Task: estimate the r²SCAN result for KMgP3O9 (P-6c2).
Answer: electron Frohlich coupling 2.63, electron polaron binding 178 meV, electron polaron mass 0.90 m_e and mean longitudinal polar phonon 65 meV

Task: estimate the r²SCAN result for Y2O2(O2) (C2/m).
Answer: energy above hull 1 meV/atom, cohesive energy 6.50 eV/atom and density 5.20 g/cm³

Q: What does r2SCAN + spin-orbit coupling give for hole transport in TiRhAs (Pnma) (remark: The undoped crystal's own electrons and holes change the coefficient by 10 μV/K or more up to 10²¹ per cm³ at 300 K, up to 10²¹ at 600 K and up to 10²¹ at 900 K, and the second set's often at heavier doping and lower temperature too. Those values hang on the overlap, and on giving electrons and holes the same relaxation time. r2SCAN can close a real gap. HSE06 gives these bands no gap)?
A: The Seebeck coefficient at 300 K (doping 1e+18 per cm³) is 25 μV/K, the Seebeck coefficient at 300 K (doping 1e+19 per cm³) is 26 μV/K, the Seebeck coefficient at 300 K (doping 1e+20 per cm³) is 40 μV/K and the Seebeck coefficient at 300 K (doping 1e+21 per cm³) is 62 μV/K.

Task: estimate the r2SCAN + spin-orbit coupling result for SrCaZnSb2 (Cmc21) (remark: The undoped crystal's own electrons and holes change the coefficient by 10 μV/K or more up to 10¹⁹ per cm³ at 600 K and up to 10¹⁹ at 900 K, and the second set's often at heavier doping and lower temperature too. Those values, of which some even have their sign reversed, hang on the gap, and on giving electrons and holes the same relaxation time. r2SCAN usually makes a gap too narrow. HSE06 gives these bands a gap of 0.42 eV).
Answer: undoped conductivity over relaxation time (300 K) 0.0060 ×10¹⁸ per Ω m s, undoped conductivity over relaxation time (600 K) 0.22 ×10¹⁸ per Ω m s and undoped conductivity over relaxation time (900 K) 0.95 ×10¹⁸ per Ω m s

Task: estimate the r²SCAN result for Ni2HfSb (P63/mmc).
Answer: mean on site force constant (Ni) 107 N/m, mean on site force constant (Hf) 135 N/m and mean on site force constant (Sb) 190 N/m

Q: What does r2SCAN+U give for K2UF6 (P-62m)?
A: The volume is 15.3 Å³/atom.
In experiments on it, the volume is 15.49 Å³/atom (diffraction).

Task: estimate the r²SCAN result for Be2TeS (I-42d) (at 300 K).
Answer: cubic forces at classical thermal displacements percent of harmonic 16, four phonon percent of heat carrying phonons scattering 3 and tunnelling percent of conductivity 0.00

Task: estimate the r²SCAN result for Be2GeSiP4 (I-4).
Answer: largest Pockels coefficient 1.17 pm/V, largest n3r 32.4 pm/V and largest n3r over the permittivity along the field 3.13 pm/V

Q: What does r2SCAN + spin-orbit coupling give for LaIr4B4 (P42/n) (remark: The undoped crystal's own electrons and holes change the coefficient by 10 μV/K or more up to 10²¹ per cm³ at 300 K, up to 10²¹ at 600 K and up to 10²¹ at 900 K, and the second set's often at heavier doping and lower temperature too. Those values, of which some even have their sign reversed, hang on the overlap, and on giving electrons and holes the same relaxation time. r2SCAN can close a real gap. HSE06 gives these bands no gap)?
A: The undoped Seebeck coefficient (300 K) is 4 μV/K, the undoped Seebeck coefficient (600 K) is 8 μV/K and the undoped Seebeck coefficient (900 K) is 13 μV/K.

Q: What does PBEsol+U give for columbite copper niobate (remark: without LO-TO splitting)?
A: The highest zone-center phonon is 896 cm-1.

Task: estimate the r2SCAN+rVV10 result for Cd3ZnTe4 (P-43m).
Answer: highest mode slope 7.8 cm-1/GPa, highest mode Gruneisen parameter 2.10, least Gruneisen parameter of modes from 50 cm-1 1.3 and bulk modulus 45 GPa

Q: What does HSE06 + spin-orbit coupling give for n-type conduction in GaGeS (R-3m)?
A: The Seebeck coefficient at 300 K (doping 1e+18 per cm³) is -271 μV/K, the Seebeck coefficient at 300 K (doping 1e+19 per cm³) is -106 μV/K and the Seebeck coefficient at 300 K (doping 1e+20 per cm³) is -32 μV/K.

Q: What does r2SCAN + spin-orbit coupling give for hole transport in Sr3Ta2O8 (R-3m)?
A: The highest power factor over relaxation time (300 K) is 24 ×10¹⁰ W/(m K² s), the highest power factor over relaxation time (600 K) is 28 ×10¹⁰ W/(m K² s) and the highest power factor over relaxation time (900 K) is 28 ×10¹⁰ W/(m K² s).

Task: estimate the HSE result for BaTi8O16 (P-1).
Answer: electronic permittivity 5.48, refractive index 2.34, birefringence 0.589, reflectance below the gap 0.161 and electronic polarisability 43.9 Å³ per formula unit

Task: estimate the r2SCAN + spin-orbit coupling result for hole transport in potassium hexafluorobromate (KBrF6) (R-3m).
Answer: Seebeck coefficient at 300 K (doping 1e+18 per cm³) 710 μV/K, Seebeck coefficient at 300 K (doping 1e+19 per cm³) 512 μV/K, Seebeck coefficient at 300 K (doping 1e+20 per cm³) 317 μV/K and Seebeck coefficient at 300 K (doping 1e+21 per cm³) 141 μV/K

Task: estimate the r²SCAN result for Al2CO (Pna21) (at 300 K).
Answer: cubic forces at classical thermal displacements percent of harmonic 13, four phonon percent of heat carrying phonons scattering 6 and tunnelling percent of conductivity 2